Simulation summary

Q: What does PET-OMAD-S (machine-learned potential) give for fluorite-type scandium dihydride (Fm-3m, No. 225) (remark: without LO-TO splitting)?
A: The maximum zone-center phonon frequency (no LO-TO splitting) is 1194 cm-1.

Q: What does PBEsol give for Ga2ScInN4 (P4mm) (remark: without LO-TO splitting)?
A: The maximum zone-center phonon frequency (no LO-TO splitting) is 699 cm-1.

Q: What does LDA give for Pd2Cd3 (P-3m1, No. 164) (remark: without LO-TO splitting)?
A: The maximum zone-center phonon frequency (no LO-TO splitting) is 200 cm-1.

Q: What does SevenNet-l3i5 (machine-learned potential) give for rock-salt hafnium nitride (+3% uniaxial strain along [001], other dimensions held) (remark: without LO-TO splitting)?
A: The maximum zone-center phonon frequency (no LO-TO splitting) is 423 cm-1.

Task: estimate the PBEsol result for magnesium oxide (remark: without LO-TO splitting).
Answer: maximum zone-center phonon frequency (no LO-TO splitting) 393 cm-1
Measurements on it find a highest zone-centre phonon of 396 cm⁻¹ (rocksalt, single crystal, 300 K, infrared spectroscopic ellipsometry).

Q: What does LDA give for cubic lanthanum dihydride (remark: without LO-TO splitting)?
A: The maximum zone-center phonon frequency (no LO-TO splitting) is 981 cm-1.

Task: estimate the PBEsol result for perovskite-type Sc3InB (remark: without LO-TO splitting).
Answer: maximum zone-center phonon frequency (no LO-TO splitting) 457 cm-1

Q: What does SevenNet-0 (machine-learned potential) give for Zr2VCN2 (P-3m1, No. 164) (remark: without LO-TO splitting)?
A: The maximum zone-center phonon frequency (no LO-TO splitting) is 517 cm-1.

Task: estimate the r2SCAN result for L12 ScGa3 (remark: without LO-TO splitting).
Answer: maximum zone-center phonon frequency (no LO-TO splitting) 256 cm-1

Q: What does PBEsol give for γ-titanium aluminide (remark: without LO-TO splitting)?
A: The maximum zone-center phonon frequency (no LO-TO splitting) is 307 cm-1.

Q: What does r2SCAN give for NiCuAl3 (P3m1, No. 156) (remark: without LO-TO splitting)?
A: The maximum zone-center phonon frequency (no LO-TO splitting) is 391 cm-1.

Q: What does PBEsol give for rock-salt tin monosulfide (remark: without LO-TO splitting)?
A: The maximum zone-center phonon frequency (no LO-TO splitting) is 39 cm-1.

Task: estimate the PBEsol result for cubic double perovskite barium magnesium tungstate (at 10 GPa) (remark: without LO-TO splitting).
Answer: maximum zone-center phonon frequency (no LO-TO splitting) 858 cm-1
Measurements on Ba2MgWO6 (Fm-3m) at ambient pressure find a highest zone-centre phonon of 812 cm⁻¹ (powder, Raman).

Q: What does PET-MAD-S 1.6 (machine-learned potential) give for Li2GeN2 (I4/mmm) (remark: without LO-TO splitting)?
A: The maximum zone-center phonon frequency (no LO-TO splitting) is 967 cm-1.

Q: What does PBEsol give for BaAlSiH (P3m1, No. 156) (remark: without LO-TO splitting)?
A: The maximum zone-center phonon frequency (no LO-TO splitting) is 1235 cm-1.

Task: estimate the vdW-DF-cx result for NiAs-type SnCu (remark: without LO-TO splitting).
Answer: maximum zone-center phonon frequency (no LO-TO splitting) 231 cm-1